{"compound": "Nb4Pd8TlInGa2", "space_group": "Fmmm", "method": "optB88-vdW", "N(E) within ~0.4 eV of E_F [states/eV per atom]": 0.661}
{"compound": "cobalt nickel sulfide (Co5NiS8)", "space_group": "I-4m2", "method": "r²SCAN+rVV10", "N(E) within ~0.4 eV of E_F [states/eV per atom]": 0.581}
{"compound": "Mo3Rh5", "space_group": "Amm2", "system": "Mn substituting for Mo (site 3 of 3), 1 in 12", "method": "r2SCAN meta-GGA", "N(E) within ~0.4 eV of E_F [states/eV per atom]": 0.790, "near-E_F spin polarization [%]": 1.04, "cell spin magnetic moment [Bohr magnetons]": 2.558, "max. atomic spin moment m_s [Bohr magnetons]": 3.714}
{"compound": "ScSbS", "space_group": "P4/nmm", "method": "r²SCAN-L", "remark": "doubtful", "N(E) within ~0.4 eV of E_F [states/eV per atom]": 0.072}
{"compound": "LaY2Ni4Zn2", "space_group": "C2/m", "system": "Gd substituting for La, 1 in 4", "method": "r2SCAN meta-GGA", "N(E) within ~0.4 eV of E_F [states/eV per atom]": 0.652, "near-E_F spin polarization [%]": 1.89, "cell spin magnetic moment [Bohr magnetons]": 7.378, "max. atomic spin moment m_s [Bohr magnetons]": 7.108}
{"compound": "calcium antimonide (Ca5Sb3)", "space_group": "P63/mcm", "system": "Pb_{Sb} defect, sublattice concentration 1/12", "method": "r²SCAN+SOC", "N(E) within ~0.4 eV of E_F [states/eV per atom]": 0.250}
{"compound": "VPt3 intermetallic", "space_group": "P63/mmc", "method": "HISS", "remark": "doubtful: the run may have ended in a false, metastable or unconverged electronic or spin state", "N(E) within ~0.4 eV of E_F [states/eV per atom]": 0.641, "near-E_F spin polarization [%]": 58.80, "max. atomic spin moment m_s [Bohr magnetons]": 2.077, "measured": "VPt3 (phase not stated): ordered moment = 1 μB (for V, 1.7 K, atomically ordered)"}
{"compound": "ZrPd5Ag2 intermetallic", "space_group": "I4/mmm", "method": "r2SCAN meta-GGA", "N(E) within ~0.4 eV of E_F [states/eV per atom]": 0.339}
{"compound": "Y8SiTe3Se3", "space_group": "R-3m", "system": "S substituting for Se, 1 in 6", "method": "GGA-PBEsol", "N(E) within ~0.4 eV of E_F [states/eV per atom]": 0.453}
{"compound": "LaPt4Al3 intermetallic", "space_group": "C2/m", "method": "r2SCAN meta-GGA", "N(E) within ~0.4 eV of E_F [states/eV per atom]": 0.269}
{"compound": "strontium hafnium silicide (SrHf29Si18)", "space_group": "Cm", "method": "r²SCAN+SOC", "N(E) within ~0.4 eV of E_F [states/eV per atom]": 0.476}
{"compound": "vanadium tungsten nitride (VWN2)", "space_group": "P3m1", "system": "v_{W}^{0} defect (site 1 of 3), 48-atom simulation cell", "method": "HSE06 hybrid DFT", "N(E) within ~0.4 eV of E_F [states/eV per atom]": 0.298}
{"compound": "Ni3Al", "space_group": "P63/mmc", "method": "GGA-PBEsol", "N(E) within ~0.4 eV of E_F [states/eV per atom]": 0.996, "near-E_F spin polarization [%]": -17.82, "max. atomic spin moment m_s [Bohr magnetons]": 0.174, "measured": "Ni3Al (cubic Cu3Au type (L1_2), Pm-3m): ordered moment = 0.075 μB (for Ni, magnetisation)"}
{"compound": "indium sulfide (In3S4)", "space_group": "I41/amd", "system": "Ge_{In} defect (6-fold site), sublattice concentration 1/12", "method": "GGA-PBEsol", "N(E) within ~0.4 eV of E_F [states/eV per atom]": 0.271}
{"compound": "Sr2Rh4GeSb3", "space_group": "P-4m2", "system": "Rh_{Sb}^{0} defect (4-fold site), 30-atom simulation cell", "method": "SCAN+rVV10", "N(E) within ~0.4 eV of E_F [states/eV per atom]": 0.619}
{"compound": "TaNb7N5", "space_group": "Amm2", "system": "neutral Nb vacancy (site 1 of 4), 26-atom cell", "method": "r2SCAN meta-GGA", "N(E) within ~0.4 eV of E_F [states/eV per atom]": 0.482}
{"compound": "ZrMo3S6Te2", "space_group": "P3m1", "system": "Mo_{Te}^{0} defect (site 1 of 2), 36-atom simulation cell", "method": "r²SCAN+rVV10", "N(E) within ~0.4 eV of E_F [states/eV per atom]": 0.366}
{"compound": "TaWS2Te2", "space_group": "P-6m2", "system": "Sb_{Te} defect, sublattice concentration 1/8", "method": "optB88-vdW", "N(E) within ~0.4 eV of E_F [states/eV per atom]": 0.546}
{"compound": "nickel indium tin selenide (Ni3InSnSe2)", "space_group": "R-3m", "system": "Te_{Se} defect, sublattice concentration 1/8", "method": "rev-vdW-DF2", "N(E) within ~0.4 eV of E_F [states/eV per atom]": 0.582}
{"compound": "zinc aluminum sulfide (ZnAl5S8)", "space_group": "F-43m", "method": "WC", "remark": "doubtful", "N(E) within ~0.4 eV of E_F [states/eV per atom]": 0.154}
{"compound": "Ta3Ru4Al intermetallic", "space_group": "P4/mmm", "system": "Si_{Al} defect, sublattice concentration 1/4", "method": "HISS", "N(E) within ~0.4 eV of E_F [states/eV per atom]": 0.303}
{"compound": "SrPd2P4", "space_group": "I4/mmm", "method": "r²SCAN+SOC", "N(E) within ~0.4 eV of E_F [states/eV per atom]": 0.211}
{"compound": "TaIr3 intermetallic", "space_group": "R-3m", "method": "r2SCAN meta-GGA", "N(E) within ~0.4 eV of E_F [states/eV per atom]": 0.364}
{"compound": "lanthanum lead antimonide (La5Pb3Sb)", "space_group": "P63/mcm", "method": "r2SCAN meta-GGA", "N(E) within ~0.4 eV of E_F [states/eV per atom]": 0.667}
{"compound": "TiW2 intermetallic", "space_group": "Fd-3m", "system": "V_{W}^{0} defect, 24-atom simulation cell", "method": "mBEEF", "N(E) within ~0.4 eV of E_F [states/eV per atom]": 0.778}
{"compound": "HfPd3", "space_group": "Pm-3m", "system": "Ti substituting for Hf, 1 in 8", "method": "r2SCAN meta-GGA", "remark": "doubtful: the average over energy may be far from the value at the Fermi level itself, and can even change the other way", "N(E) within ~0.4 eV of E_F [states/eV per atom]": 0.238}
{"compound": "Ba3CaNi intermetallic", "space_group": "R-3m", "system": "Zn_{Ni} defect, sublattice concentration 1/7", "method": "GGA-PBEsol", "N(E) within ~0.4 eV of E_F [states/eV per atom]": 0.978}
{"compound": "ScTiNi4Al2 intermetallic", "space_group": "P4/mmm", "system": "Ta_{Ti} defect, sublattice concentration 1/4", "method": "r2SCAN meta-GGA", "N(E) within ~0.4 eV of E_F [states/eV per atom]": 0.636}
{"compound": "calcium magnesium nitride (Ca6Mg2N)", "space_group": "Fm-3m", "method": "DFT-LDA", "N(E) within ~0.4 eV of E_F [states/eV per atom]": 0.826}
{"compound": "Ti2Pt2Cu2InAl", "space_group": "P-4m2", "system": "V_{Cu}^{0} defect, 32-atom simulation cell", "method": "DFT-LDA", "N(E) within ~0.4 eV of E_F [states/eV per atom]": 0.488}
{"compound": "uranium tungsten boride (UWB4)", "space_group": "Cmmm", "method": "GGA-PBEsol", "N(E) within ~0.4 eV of E_F [states/eV per atom]": 0.806, "near-E_F spin polarization [%]": 12.53}
{"compound": "Ba2Fe2OSe2F2", "space_group": "I4/mmm", "system": "Fe_{i}^{0} defect, 36-atom simulation cell", "method": "HSE06 hybrid DFT", "N(E) within ~0.4 eV of E_F [states/eV per atom]": 0.043, "near-E_F spin polarization [%]": -99.95, "cell spin magnetic moment [Bohr magnetons]": 34, "max. atomic spin moment m_s [Bohr magnetons]": 3.450}